With MS2, we obtain for ordered Cs₀.₂₅K₀.₂₅Rb₀.₅I₀.₅Br₀.₅ in I-4m2 a mean electron effective mass of 0.41 electron masses.
Calculations on ordered Mg₀.₈Zn₀.₂S₀.₆Se₀.₄ in Cm with r2SCAN yield a mean electron effective mass of 0.24 electron masses.
Calculations on ordered BiSbTe₂.₅Se₀.₅ in Cm with PBE yield a mean electron effective mass of 0.12 electron masses.
With vdW-DF, we obtain for SnSiGeO6 in P1 a mean electron effective mass of 0.49 electron masses.
With r2SCAN, we obtain for ordered PbTe₀.₁₂₅S₀.₁₂₅Se₀.₇₅ in P2/m (remark: doubtful) a mean electron effective mass of 0.16 electron masses.
With LDA, we obtain for AlGaO₄Pb in Cc a mean electron effective mass of 1.04 electron masses.
Calculations on In2SeS in R3m with PBE+D3(BJ) yield a mean electron effective mass of 0.10 electron masses.
Calculations on Na4Li2CdBr8 in I4/mmm with PBE+D3(BJ) yield a mean electron effective mass of 0.39 electron masses.
With PBE, we obtain for ordered Na₀.₅Li₁.₅S₃ in Cm (remark: doubtful) a mean electron effective mass of 0.38 electron masses.
With PBE+D3(BJ), we obtain for a 2D form of cadmium chloride (CdCl₂) in R-3m (2L) a mean electron effective mass of 0.41 electron masses.
Calculations on a sheet of BN in Fmm2 (4 layers) with rev-vdW-DF2 yield a mean electron effective mass of 0.42 electron masses.
With PBEsol, we obtain for ordered LiSn₀.₇₅Ge₀.₂₅NO in P1 a mean electron effective mass of 0.31 electron masses.
With PBE, we obtain for O₈Si₂SnZr in P1 a mean electron effective mass of 1.04 electron masses.
With rVV10, we obtain for a 2D form of ordered Sn₀.₅Ge₀.₅S₀.₅Se₀.₅ in Pm (4L) (remark: doubtful) a mean electron effective mass of 0.29 electron masses.
Calculations on ordered Mg₀.₃₇₅Cd₀.₁₂₅Zn₀.₅O in P3m1 with PBEsol yield a mean electron effective mass of 0.21 electron masses.
With PBEsol, we obtain for ordered Al₀.₆₂₅In₀.₁₂₅Ga₀.₂₅P₀.₇₅As₀.₂₅ in P1 (remark: doubtful) a mean electron effective mass of 0.26 electron masses.
Calculations on ordered In₀.₅Ga₀.₅P in Amm2 with LDA yield a mean electron effective mass of 0.07 electron masses. When In0.5Ga0.5P (alloy, F-43m) is measured, the electron mass is 0.092 m_e (film, optically detected cyclotron resonance).
With LDA, we obtain for ordered Ga₀.₅Al₀.₅Sb₀.₅As₀.₅ in I2₁2₁2₁ a mean electron effective mass of 0.13 electron masses.
Calculations on ordered Zr₀.₅Ti₀.₅NCl in Pmm2 with PBE+D3(BJ) (remark: doubtful) yield a mean electron effective mass of 0.48 electron masses.
With r2SCAN, we obtain for Cd₃HgMg₂Te₆ in C2 a mean electron effective mass of 0.12 electron masses.
Calculations on a sheet of 1T-HfSe2 in P-3m1 (1 layer) with LDA yield a mean electron effective mass of 0.30 electron masses.
Calculations on a 2D form of SSeSn in Cm (1-layer-thick film) with PBE+D3(BJ) (remark: doubtful) yield a mean electron effective mass of 0.35 electron masses.
Calculations on a 2D form of ordered W₀.₅Mo₀.₅S₂ in Cm (1-layer-thick film) with PBE yield a mean electron effective mass of 0.38 electron masses.
Calculations on Al₂As₃GaIn₃P₃ in Cm with PBEsol yield a mean electron effective mass of 0.07 electron masses.
Calculations on SrCaZn4P4 in C2/m with PBE (remark: doubtful) yield a mean electron effective mass of 0.32 electron masses.
Calculations on 3R-molybdenum disulfide with PBE+D3(BJ) yield a mean electron effective mass of 0.61 electron masses. When MoS2 (P63/mmc) is measured, the electron mass is 0.85 m_e (approximate, electron-doped surface layer, density of order 1e13 cm-2, ARPES).
Calculations on ordered Al₀.₆₂₅Ga₀.₃₇₅Te₀.₃₇₅Se₀.₃₇₅S₀.₂₅ in Pm with PBE+D4 (remark: doubtful) yield a mean electron effective mass of 0.48 electron masses.
Calculations on a 2D form of rhombohedral antimony triiodide (3L) with LDA (remark: doubtful: the result may have an error that comes from the set-up or the analysis) yield a mean electron effective mass of 0.35 electron masses.
Calculations on LiO₆SbSn₂ in R3 with LDA+U yield a mean electron effective mass of 1.64 electron masses.
Calculations on Au3PS3 in R3c with PBE+D3 (remark: doubtful) yield a mean electron effective mass of 0.38 electron masses.
Calculations on Mg3ZnCl8 in P1 with r2SCAN yield a mean electron effective mass of 0.48 electron masses.
Calculations on ordered In₀.₅Ga₀.₅N in C2/m with LDA (remark: doubtful: the gap is so narrow that the bands may be inverted) yield a mean electron effective mass of 0.31 electron masses.